[HSE] Tl2BrF (I4/mcm): computed band gap = 2.62 eV
[HSE] MgGe3Te4 (R3m): computed band gap = 0.70 eV
[HSE] Lu2SnTe4 (Fd-3m): computed band gap = 1.22 eV
[DD-RSH-CAM with spin-orbit coupling] defect chalcopyrite mercury thiogallate (I-4): computed band gap = 3.12 eV [measured: band gap 2.84 eV (300 K, same data interpreted as direct gap, unpolarized, optical measurements)]
[DD-r²SCANH with spin-orbit coupling] Rb2Pb2O3 (I2_13): computed band gap = 2.54 eV
[r²SCAN] BaSrCu4As4 (P4mm): computed band gap = 0.00 eV
[DD-r²SCANH with spin-orbit coupling] PbSnO3 (R3c): computed band gap = 3.42 eV [measured: PbSnO3 (Fd-3m): band gap 2.8 eV (powder, UV-vis diffuse reflectance)]
[r²SCAN] CaRhGeH (P4/nmm): computed band gap = 0.00 eV
[r²SCAN] Pt3Al5Si (Imm2): computed band gap = 0.00 eV
[DD-r²SCANH with spin-orbit coupling] LiLuS2 (R-3m): computed band gap = 3.50 eV
[HSE] Cu2HgI4 (copper(I) tetraiodomercurate(II)) (I-4): computed band gap = 1.83 eV [measured: Cu2HgI4 (I-42m): band gap 1.96 eV (film, optical measurement)]
[r²SCAN] LaFeN2 (I-42d): computed band gap = 0.82 eV